Simulation summary

At the r2SCAN level, C1b AuMnSb (remark: not the ground state) shows a density of states within about 0.2 eV of the Fermi energy of 0.257 states/eV per atom, an average Fermi velocity of 5.425 10⁵ m/s, a degree of spin polarisation around EF of -15.25 % and a largest local magnetic moment (spin contribution) of 4.381 Bohr magnetons. When AuMnSb (F-43m) is measured, the ordered moment is 4.2 μB (for Mn).